How well do first-principles methods describe C14H16Cl2N2O6 (P-1)?

Volume. Measurements give 9.91 Å³/atom (180 K, diffraction). Calculations give 9.494 Å³/atom with rVV10, 9.411 Å³/atom with r2SCAN+D3(BJ), 9.501 Å³/atom with r2SCAN+D4, 9.524 Å³/atom with PET-MAD-S 1.6+D3(BJ) (machine-learned potential), 9.23 Å³/atom with r2SCAN+rVV10 and 9.524 Å³/atom with r2SCAN+D3(BJ)-ATM.